Calculated properties

Calculations on the (100) surface of BaCdPF (space group P4/nmm) (13.1 Å slab) with r2SCAN+D3(BJ) yield an electron affinity of 2.30 eV.

In the lab, Co (cubic close-packed (fcc), nanocrystalline, Fm-3m) shows an ordered moment of 1.8 μB (film, 21.6 nm, for Co, 300 K, SQUID magnetometry). Calculations on Co (space group Fm-3m) with DFT (LDA) yield a density of states within about 0.2 eV of the Fermi level of 1.121 states/eV per atom, a mean Fermi velocity of 3.889 10⁵ m/s, a spin polarisation near the Fermi level of -73.54 % and a largest spin moment on one atom of 1.660 μB.

Calculations on the (010) surface of PtPdGe₂ (space group P2₁/m) (7.3 Å slab) with DFT (LDA) yield a density of states within about 0.2 eV of the Fermi level of 0.392 states/eV per atom.

With DFT-PBE, we obtain for the neutral tantalum vacancy in a sheet of TaS₂ (tantalum disulfide) (S-rich limit, 36-atom supercell) (remark: doubtful: it includes the strain energy of another functional's geometry) a formation energy of 0.36 eV.

With DFT-PBEsol, we obtain for KNaGa₂Te₄ (space group I422) a calculated band gap of 0.33 eV.

Calculations on ZrTi₃S₂O₆ (space group C2/m) with r2SCAN+rVV10 yield a hole mass (harmonic mean over directions) of 0.473 m_e.

Calculations on the (001) surface of PtCo₂Si₆ (space group Immm) (17.1 Å slab) with DFT-PBE (remark: doubtful: it includes the strain energy of another functional's geometry) yield a surface energy of 1.73 J/m².

Measurements on GeTe (R3m) find an electron affinity of 4.2 eV (2e+20 carriers per cm³, from Al-Al2O3-GeTe junction, tunnelling). With RPBE, we obtain for the (11-20) surface of alpha-germanium telluride (space group R3m) (16.9 Å slab) an electron affinity of 3.97 eV.

With r2SCAN+rVV10, we obtain for TiSnSe4 (space group P2/m) a density of states within about 0.2 eV of the Fermi level of 0.244 states/eV per atom.

With MS2, we obtain for the (0001) surface of 4H-copper (space group P6₃/mmc) (18.7 Å slab) a density of states within about 0.2 eV of the Fermi level of 0.325 states/eV per atom.

With r2SCAN+D3(BJ), we obtain for W₂HfMoSe₈ (space group P1) a density of 8.301 g/cm³, a mean distance to the nearest neighbour of 2.544 Å, a lattice constant a of 6.673 Å, a lattice constant b of 6.786 Å, a lattice constant c of 6.799 Å and a mean distance from Mo to its 6 nearest neighbours of 2.551 Å.

With DFT-r2SCAN, we obtain for hexagonal Laves phase CaMg₂ a density of 1.737 g/cm³, a mean distance to the nearest neighbour of 3.254 Å and a shortest distance between two atoms of 3.090 Å.

With DFT-PBE, we obtain for the (11-20) surface of LiNbO₂ (lithium niobite) (space group P6₃/mmc) (5.8 Å slab) a surface energy of 2.07 J/m².

Calculations on the neutral sulfur vacancy in CrSBr (chromium sulfide bromide) (space group Pmmn) (36 atoms/cell) with rVV10 yield a net spin moment of the cell of 38 μB and a largest spin moment on one atom of 2.976 μB.

With DFT-PBE, we obtain for Ga₅AlP₃As₃ (space group Pm) (remark: doubtful) an electron effective mass of 0.32 electron masses.

With DFT-PBEsol, we obtain for Pd substituting for Ni in Co2NiAl (space group I4/mmm) (1 in 8) a density of states within about 0.4 eV of the Fermi level of 1.181 states/eV per atom, a spin polarisation near the Fermi level of -54.42 % and a largest spin moment on one atom of 1.148 μB.